{"formula": "tetragonal BaSrNb₂O₆", "sg": "No. 123", "xc": "AM05", "remark": "doubtful", "average DOS within approximately ±0.2 eV of the Fermi level [states/eV per atom]": 0.247}
{"formula": "hexagonal close-packed metallic silver", "xc": "GFN1-xTB (tight binding)", "lowest optical phonon frequency at Γ (imaginary shown as negative) [1/cm]": 63.75}
{"formula": "orthorhombic zirconium titanate (ZrTiO₄)", "sg": "No. 65", "case": "-1.6% equibiaxial strain in (100)", "xc": "PBE", "calculated bandgap [eV]": 2.08, "measured": "unstrained ZrTiO4 (alloy, Pbcn): band gap 3.65 eV (diffuse reflectance at room temperature)"}
{"formula": "trigonal GaAl₂As₂P", "sg": "No. 156", "xc": "r2SCAN", "Voigt–Reuss–Hill shear modulus [GPa]": 48.13, "polycrystalline Young's modulus (Hill) [GPa]": 120.1, "single-crystal elastic constant C11 [GPa]": 152.9, "single-crystal elastic constant C12 [GPa]": 48.10, "single-crystal elastic constant C13 [GPa]": 38.05}
{"formula": "SiGe", "sg": "Fm-3m", "xc": "r2SCAN", "calculated bandgap [eV]": 0.00, "measured": "Si0.5Ge0.5 (alloy, amorphous): optical gap 1.43 eV (film, hydrogenated a-Si,Ge:H, about 50 at.% Ge, magnetron sputtered, Tauc plot)"}
{"formula": "trigonal Mg₂ZnO₃", "sg": "No. 156", "case": "P3m1 ordering, 33% unlike pairs", "xc": "PBEsol", "energy relative to the P3m1 ordering with 17% unlike pairs [meV atom⁻¹]": -2.810}
{"formula": "monoclinic Al₈As₇Sb", "sg": "No. 6", "case": "+2.4% [010] uniaxial strain", "xc": "HSEsol", "calculated bandgap [eV]": 1.84}
{"formula": "monoclinic InGaScAlO₆", "sg": "No. 8", "case": "-1.2% equibiaxial strain in (001)", "xc": "BLYP", "CBM effective mass [m₀]": 0.35}
{"formula": "rhombohedral Na₂Ca₆BiSbO₁₂", "sg": "No. 148", "case": "using the Na₂Sr₆BiSbO₁₂ cell parameters", "xc": "PBE+D3", "calculated bandgap [eV]": 1.55}
{"formula": "hexagonal TaMo₂B₆", "sg": "No. 191", "case": "under +3% shear between [112̄0] and [11̄00]", "xc": "PBEsol", "calculated bandgap [eV]": 0.00}
{"formula": "TiSi2O6", "sg": "C2", "case": "-1% biaxial strain in the (100) plane", "xc": "PBEsol", "lowest optical phonon frequency at Γ (imaginary shown as negative) [1/cm]": 77.60, "relative permittivity εr (electronic contribution, averaged over directions)": 2.918, "static refractive index n(0) averaged over directions": 1.708}
{"formula": "moly disulfide (MoS₂)", "case": "2D sheet, +4% equibiaxial in-plane strain", "xc": "MACE-MPA-0+D3(BJ) (machine-learned potential)", "energy difference ΔE with respect to the unstrained lattice [meV atom⁻¹]": 53.42, "mean in-plane stress (σxx + σyy)/2 (negative in compression) [N/m]": 6.522}